According to PBE, TiWGe in P-62m (remark: doubtful: it includes the strain energy of another functional's geometry) has a ΔH_f of -0.24 eV atom⁻¹.
At the SevenNet-l3i5 (machine-learned potential) level, Hf3Zr3O2 in C2 shows an average volume per atom of 17.9 A^3/atom.
At the PBEsol level, CdSnO3 in C2/m shows an average volume per atom of 13.7 A^3/atom.
At the HSEsol level, KBeN in Cmce shows a calculated direct band gap of 2.777 eV.
According to LDA, BaAlSiH in P3m1 (under biaxial strain of +0.5% in the (0001) plane) has a total energy per atom referenced to zero strain of 0.471 meV per atom and a mean in-plane stress (negative in compression) of 0.748 GPa.
At the revPBE level, PdAu in R-3m (+3.6% biaxial strain in the (10-10) plane, other dimensions held) shows an average electron speed at the Fermi level of 5.029 10⁵ m/s.
At the MACE-MPA-0 (machine-learned potential) level, Ge2CdZnO4 in Pm shows a ΔH_f of -1.21 eV atom⁻¹.
At the WC level, a sheet of HfSn2S4Se2 (biaxially strained in plane by +2.4%) (remark: doubtful) shows an electron affinity χ of 5.88 eV.
According to PBE, Gd2ScAlO6 in P4/mmm has a largest single-site spin moment (m_max) of 6.765 μ_B.
According to PBEsol, Gd2Au2GaP in P-6m2 has a calculated energy band gap of 0.00 eV.
According to GW (G₀W₀@PBE), Cu2InAlO4 in P-3m1 has a calculated energy band gap of 1.84 eV.
According to PBEsol, KCu2VSe4 in Ama2 (-2% biaxial strain in the (100) plane) (remark: doubtful) has an electron effective mass of 2.58 m0.
According to PBEsol, Ir2PtCoSi4 in Pm (remark: doubtful: it includes the strain energy of another functional's geometry) has a ΔH_f of -0.70 eV atom⁻¹.
According to PBE, LaGeGa in I-4m2 (using the LaGeSi cell parameters) has a calculated energy band gap of 0.00 eV.
According to PBE, AgTe in Pnma has a lattice constant a of 20.10 angstrom, a unit-cell parameter b of 8.996 angstrom, a unit-cell parameter c of 4.840 angstrom, a volumetric mass density of 7.149 g cm⁻³, an average nearest-neighbor distance of 2.813 angstrom and a shortest Ag nearest-neighbor distance of 2.800 angstrom. When it is measured, a = 20.1, b = 8.882, c = 4.614 Å (diffraction, on the paper's own axes) and the density is 7.51 g/cm³ (empressite, 298 K, specific gravity).
At the PBEsol level, SnSe2 in I-42d (using the SnS2 cell parameters) shows an average nearest-neighbor distance of 2.536 angstrom and an avg. NN distance at the Se site (2 neighbors) of 2.536 angstrom.
At the PBE level, YSc2In3N6 in Cm (under biaxial strain of -2.4% in the (001) plane) shows a lattice constant a of 16.61 angstrom, a unit-cell parameter b of 3.248 angstrom, a unit-cell parameter c of 5.854 angstrom, a volumetric mass density of 6.717 g cm⁻³, an average nearest-neighbor distance of 2.258 angstrom and a shortest In–neighbor distance in the first coordination shell of 2.249 angstrom.
At the r2SCAN level, ScAl3O6 in R3 (remark: doubtful) shows a directionally averaged hole effective mass (harmonic mean) of 1.086 m0.
According to PET-OMat-S (machine-learned potential), Fe6CoPt in P4/mmm (under biaxial strain of +0.5% in the (001) plane) has a total energy per atom referenced to zero strain of 0.316 meV per atom and a mean in-plane stress (negative in compression) of 0.828 GPa.
At the MACE-MPA-0 (machine-learned potential) level, Ta3SnTe6 in P63/mcm (remark: without LO-TO splitting) shows a highest-frequency Γ mode without LO–TO splitting of 194 1/cm.
At the PBEsol level, TiVMn2B2 in Fmm2 (+3% shear strain between [010] and [100]) shows a total magnetic moment per atom of 0.10 μ_B/atom.
According to WC, MgZnO2 in P4/mmm has an average volume per atom of 9.6 A^3/atom.
According to PBEsol, Y4Te2Se in R-3m has a volumetric mass density of 5.892 g cm⁻³, an average nearest-neighbor distance of 2.960 angstrom, a lattice constant a of 4.024 angstrom, a unit-cell parameter c of 41.59 angstrom and an Y-site bond distance averaged over the first neighbor shell of 2.981 angstrom.
According to PBE, B6N5P in Cm (under biaxial strain of -2.4% in the (001) plane) has a lattice constant a of 9.782 angstrom, a unit-cell parameter b of 2.601 angstrom, a unit-cell parameter c of 6.500 angstrom, a volumetric mass density of 3.464 g cm⁻³, an average nearest-neighbor distance of 1.587 angstrom and a shortest P–neighbor distance in the first coordination shell of 1.786 angstrom.